DFT results

We ran HSEsol on Hf3SnO8 (space group I-42m) and found that its computed smallest direct gap is 5.235 eV. When PbSiP$_{2}$ (space group R3m) ((0001) biaxial strain, ε = +1.6%) is calculated with GW (G₀W₀@PBE), the computed smallest direct gap is 1.528 eV. We ran GFN1-xTB (tight binding) on Ge3Si7 (space group R3m) (+2% biaxial strain in the (0001) plane, other dimensions held) and found that its computed smallest direct gap is 0.928 eV. When a sheet of InYSe$_{2}$Cl$_{2}$ (same cell size and shape as YInTe$_{2}$Cl$_{2}$) is calculated with DFT-PBE, the computed smallest direct gap is 2.326 eV. When Ga$_{2}$Sc$_{2}$YN$_{5}$ (space group Imm2) is calculated with PBE0, the computed smallest direct gap is 2.804 eV. We ran DFT-HSE06 on ordered InP$_{0.2}$As$_{0.8}$ (space group I-4m2) and found that its computed smallest direct gap is 0.303 eV. When rock-salt rubidium hydride is calculated with GW (G₀W₀@PBE), the computed smallest direct gap is 5.117 eV. In experiments on RbH (Fm-3m), the band gap is 4.91 eV (powder, optical transmission). When a sheet of GeBrI is calculated with HSE06@PBE, the computed smallest direct gap is 3.512 eV. We ran HSE03 on Sc$_{2}$CdS$_{4}$ (space group I-4) and found that its computed smallest direct gap is 3.557 eV. Experimentally, Sc2CdS4 (spinel, Fd-3m) has an optical gap of 2.3 eV (optical absorption). When tetragonal potassium hexachlorostannate(IV) is calculated with PBE0@PBE, the computed smallest direct gap is 4.829 eV. We ran PBE+SOC on a sheet of molybdenum(IV) sulfide (MoS$_{2}$) (uniaxial strain of +2% parallel to the shortest primitive vector) and found that its computed smallest direct gap is 1.507 eV. We ran DFT-r2SCAN on Sc$_{4}$Y$_{3}$N$_{7}$ (space group R3m) and found that its computed smallest direct gap is 1.075 eV. When ε-InSe (space group P-6m2) (-1% biaxial strain in the (0001) plane) is calculated with B3PW91, the computed smallest direct gap is 1.555 eV. Measurements on unstrained InSe (P-6m2) find a band gap of 1.31 eV (4 K, near-band-edge photoluminescence peak). We ran HSE06@PBE on NbInCs$_{4}$Br$_{12}$ (space group R-3m) and found that its computed smallest direct gap is 2.048 eV. We ran HSE06@PBE on Al$_{2}$LuLaO$_{6}$ (space group I-42m) (pressure: 12 GPa) and found that its computed smallest direct gap is 5.657 eV. When Sc2GaAlN4 (space group P4/mmm) is calculated with DFT-HSE06, the computed smallest direct gap is 1.931 eV.